When LaTaSe4 (Cmc21) (at 1.5 gigapascals) is calculated with GGA-PBE, the theoretical band gap is 0.00 eV.

We ran r²SCAN+D3(BJ) on ZrNCl (R-3m) (-3% biaxial strain in the (0001) plane) and found that its strain normal to the (0001) plane is 2.255 %.

When Au4In7Sb (R3m) is calculated with rSCAN, the density of states within about 0.4 eV of the Fermi level is 0.339 states/eV per atom.

As measured, unstrained KCrO2 (R-3m) has a volume of 11.97 Å³/atom (diffraction). We ran PET-OMat-S (machine-learned potential) on KCrO2 (C2/m) (-1% biaxial strain in the (100) plane) and found that its volume is 12.5 Å³ per atom.

As measured, unstrained KSnS2 (R-3m) has a = 3.67, c = 25.61 Å (diffraction). We ran GGA-PBEsol on KSnS2 (R-3m) (+2% uniaxial strain parallel to [0001]) and found that its lattice constant a is 3.915 Å, its lattice constant c is 22.57 Å, its density is 3.692 g/cm³, its mean distance to the nearest neighbour is 2.839 Å, its shortest distance from K to its first shell of neighbours is 3.181 Å and its longest distance from K to its first shell of neighbours is 3.181 Å.

When Rb4HCl3 (P4/mmm) ((100) biaxial strain, ε = -0.5%) is calculated with GGA-PBE, the volume is 35.4 Å³ per atom.

When CaHfNi4Si4 (C2/m) (+2% uniaxial strain parallel to [100]) is calculated with PET-OMat-S (machine-learned potential), the volume is 14.4 Å³ per atom.

When rosiaite-type lead metaantimonate is calculated with GGA-PBEsol, the static permittivity is 16.2.

We ran DFT-LDA on TaW3S8 (Pmm2) and found that its density of states within about 0.4 eV of the Fermi level is 0.216 states/eV per atom.

We ran GGA-PBEsol on NbSiC2 (P63mc) (at 5 gigapascals) and found that its lattice constant a is 3.178 Å, its lattice constant c is 10.87 Å, its density is 5.064 g/cm³, its mean distance to the nearest neighbour is 1.937 Å, its shortest distance from Nb to its first shell of neighbours is 2.026 Å and its longest distance from Nb to its first shell of neighbours is 2.166 Å.

When Pt3PdSi4 (Pmc21) (-0.5% uniaxial strain parallel to [100]) is calculated with GGA-PBEsol, the volume is 14.8 Å³ per atom.

When NbWS2Te2 (P3m1) (+2.4% uniaxial strain along [1-100]) is calculated with PBE+D3(BJ), the density of states within about 0.2 eV of the Fermi level is 0.642 states/eV per atom, the energy relative to the unstrained cell is 5.206 meV/atom and the uniaxial stress, positive in tension is 3.388 GPa.

When FePtPdNi (Pmmm) ((010) biaxial strain, ε = -3.6%) is calculated with WC, the density of states within about 0.2 eV of the Fermi level is 0.929 states/eV per atom, the mean Fermi velocity is 3.020 10⁵ m/s, the spin polarisation near the Fermi level is -53.43 % and the largest spin moment on one atom is 3.177 μB.

When a two-dimensional (2D) nanosheet of hafnium disulfide is calculated with GGA-PBEsol, the mean in-plane Young's modulus of the sheet is 80.90 N/m.

When HfNbO4 (P21/c) is calculated with SevenNet-0 (machine-learned potential), the lowest optical phonon at the zone centre (negative if imaginary) is 34.26 cm⁻¹.

When Ga3PAsSb (P3m1) ((0001) biaxial strain, ε = -0.75%) is calculated with GGA-PBEsol, the volume is 23.4 Å³ per atom.

We ran PBE+D4 on a two-dimensional (2D) nanosheet of Ga4TeSe2S (remark: doubtful) and found that its ionization potential is 5.17 eV.

We ran CHGNet 0.3.0 (machine-learned potential) on Sn3SSeTe (I4mm) ((100) biaxial strain, ε = +2%) and found that its energy relative to the unstrained cell is 0.938 meV/atom and its mean in-plane stress, positive in tension is 0.217 GPa.

As measured, CaSnO3 (GdFeO3-type perovskite, Pnma) has a bulk modulus of 163 GPa (isothermal, from high-pressure compression). We ran GGA-PBE on calcium stannate (Pm-3m) (in the PbSnO3 lattice) and found that its bulk modulus is 120 GPa.

When a two-dimensional (2D) nanosheet of In2Ga4Se3S3 is calculated with GGA-PBEsol, the lattice constant a is 3.738 Å, the lattice constant b is 19.45 Å, the mean distance to the nearest neighbour is 2.401 Å, the height between the outermost atoms is 4.960 Å and the longest distance from Ga to its first shell of neighbours is 2.601 Å.

We ran MACE-MPA-0+D3(BJ) (machine-learned potential) on Sn4S5Se3 (P3m1) ((0001) biaxial strain, ε = -1.5%) and found that its volume is 23.2 Å³ per atom.

We ran LAK on TlGaBi2 (P4/mmm) (remark: doubtful) and found that its mean Fermi velocity is 6.342 10⁵ m/s.

When CoCu (Cmme) is calculated with LAK, the net moment is 0.94 μB per atom.

When Ba2ZrTiO6 (Pmm2) is calculated with r²SCAN, the lattice constant a is 4.117 Å, the lattice constant b is 8.141 Å, the lattice constant c is 4.175 Å, the density is 6.048 g/cm³, the mean distance to the nearest neighbour is 2.146 Å and the shortest distance from Ba to its first shell of neighbours is 2.822 Å.